Simulation summary

crystal  space group  experiment  theory  result
CePdAl3  I4mm  a = 4.344, c = 10.591 Å (powder X-ray diffraction)  GGA-PBEsol  a-axis lattice constant 4.250 Å; c-axis length 10.62 Å
LaY2Cu2Al7  C2/m  -  r²SCAN  a-axis lattice constant 9.580 Å; b 5.531 Å; c-axis length 9.116 Å